Calculated properties

Formula	Space group	System	Method	Remark	Result	expt.
Al3P2As	Imm2, no. 44	ε_[001] = -0.75%, uniaxial	GW (G0W0@PBE)	-	calculated VBM–CBM gap 2.17 eV	-
Mn2STe	P2_1/m, no. 11	under uniaxial strain of -2.4% in the [001] direction, other dimensions fixed	SevenNet-0 (machine-learned potential)	-	ΔE vs. the undeformed cell 3.291 meV/atom; σ_uniaxial (tensile > 0) -2.163 GPa	-
Co7Ni	Pmm2	-	r2SCAN meta-GGA	-	magnetization M 1.62 μB/atom	-
Ti2ZrBa3O9	Pmm2, no. 25	+3.6% biaxial strain in (001), no Poisson relaxation	DFT-LDA	doubtful	hole conductivity effective mass (directional harmonic mean) 1.287 m0	-
FeMnBr4	-	ultrathin sheet, uniaxial strain of +2% in the sheet plane, transverse to the shortest primitive vector	RPBE	-	magnetization M 1.50 μB/atom	-
Sn2MnNaF11	C2/m, no. 12	-	PBE+U	-	lattice parameter along the a axis 9.255 angstrom; b 6.847 angstrom; unit-cell edge length c 7.854 angstrom; lattice angle β of the conventional cell 115.8 deg	-
GeSi3O8	P-4m2, no. 115	under 9 GPa pressure	DFT (PBE)	doubtful	hole conductivity effective mass (directional harmonic mean) 1.786 m0	-
As2Se3 (arsenic(III) selenide)	C2/m, no. 12	under biaxial strain of +4.5% in the (100) plane	PBE+D3(BJ)	-	ΔE vs. the undeformed cell 25.91 meV/atom; average in-plane stress (tensile positive) 3.707 GPa	-
V2In2O3S3	C2, no. 5	without spin polarization	r2SCAN meta-GGA	doubtful: it includes the strain energy of another functional's geometry	total energy referenced to the ferromagnetically initialised calculation 752.9 meV per V atom	-
MnB2 (manganese diboride)	P6/mmm, no. 191	under biaxial strain of +1.6% in the (0001) plane	DFT (PBE)	-	magnetization M 0.00 μB/atom	unstrained MnB2 (AlB2 type, P6/mmm): saturation moment per atom 0.0833 μB (bulk magnetic measurements)
GeSi7	Pmm2	-	DFT (PBEsol)	doubtful	conduction-band effective mass 0.33 m0	-
Co3Ti3Ge2Si	P-6, no. 174	-	PET-OMat-S (machine-learned potential)	-	enthalpy of formation -0.66 eV per atom	-
AlBN2	P3m1	-0.8% biaxial strain in the (0001) plane	DFT (PBEsol)	-	calculated Eg^dir 5.041 eV	-
CdZnIn4O8	F-43m	-	DFT (PBEsol)	-	calculated Eg^dir 1.102 eV	-
Ta3SnCGe3	Cm, no. 8	-	DFT (PBE)	-	D(E) averaged from about 0.2 eV below to about 0.2 eV above EF 0.384 states/eV per atom	-
NaCl-type ytterbium(II) selenide	-	-	DFT (PBE)	doubtful; 4f levels left out	calculated VBM–CBM gap 1.95 eV	optical gap 1.5 eV (optical absorption)
Pt4S3Se3Te2	Pm	-	PBE+D3(BJ)	-	enthalpy of formation -0.39 eV per atom	-
tetragonal strontium titanium oxide	-	ε_[001] = -1%, uniaxial	PBEsol+U	-	ΔE vs. the undeformed cell 1.144 meV/atom; σ_uniaxial (tensile > 0) -2.870 GPa	-
Ta2NiS5	Cmcm	-0.5% biaxial strain in the (010) plane	PET-OMAD-S+D3(BJ) (machine-learned potential)	without LO-TO splitting	maximum zone-center phonon frequency (no LO-TO splitting) 415 1/cm	Ta2NiS5 (Cmcm): highest zone-centre phonon 393 cm⁻¹ (the highest Raman-active mode, by Raman scattering, on a single crystal)
Ag2YP2	I4/mmm, no. 139	-	DFT (PBEsol)	-	lowest ω_opt(Γ) (< 0 if imaginary) 54.71 1/cm	-
In3P2As	P3m1, no. 156	-	PET-OMAD-S (machine-learned potential)	-	elastic stiffness c44 24.71 GPa; Poisson's ratio νH in the Hill approximation 0.297; Vickers hardness (empirical model) 4.325 GPa; speed of sound (longitudinal, polycrystalline) 4.429 km s⁻¹; transverse acoustic velocity vT in polycrystalline form 2.379 km s⁻¹; Debye temperature (elastic) 265.9 K	-
SnNi5Er	Pnma, no. 62	-	DFT (PBE)	-	volume per atom 14.1 Å³/atom	-
VTiC2	R-3m, no. 166	-	DFT (PBEsol)	doubtful: it includes the strain energy of another functional's geometry	enthalpy of formation -0.75 eV per atom	-
LiCaAgAl	F-43m	at 7.5 GPa	DFT (PBEsol)	without LO-TO splitting	maximum zone-center phonon frequency (no LO-TO splitting) 354 1/cm	-
TeSMoO9	Amm2, no. 38	-	DFT (PBE)	-	volume per atom 18.9 Å³/atom	-
Fe (elemental iron)	Im-3m, no. 229	under biaxial strain of +0.8% in the (001) plane	DFT-LDA	-	volume per atom 10.5 Å³/atom	unstrained Fe (Im-3m): volume 11.70 Å³/atom (8 K, diffraction)
Ni2Pt	P2/m, no. 10	under biaxial strain of +1.5% in the (001) plane	DFT (PBEsol)	-	D(E) averaged from about 0.2 eV below to about 0.2 eV above EF 1.626 states/eV per atom; spin polarization near EF -61.24 %; maximum local spin moment 0.749 μ_B; ΔE vs. the undeformed cell 7.239 meV/atom; average in-plane stress (tensile positive) 6.372 GPa	-
Hf2LaKO6	P4/mmm, no. 123	-	r2SCAN meta-GGA	doubtful	conduction-band effective mass 1.15 m0	-
Li4CuNiO4	Aea2	-	PBE+U	-	maximum local spin moment 1.920 μ_B	-
MoSnSe4	-	ultrathin sheet	r2SCAN meta-GGA	-	D(E) averaged from about 0.2 eV below to about 0.2 eV above EF 0.312 states/eV per atom	-
Ti2ZrHfO8	Pm, no. 6	ε_[001] = +1%, uniaxial	DFT (PBE)	-	calculated Eg^dir 3.487 eV	-
NbCrSe4	Cmmm, no. 65	-	DFT (PBE)	doubtful: it includes the strain energy of another functional's geometry	enthalpy of formation -0.49 eV per atom	-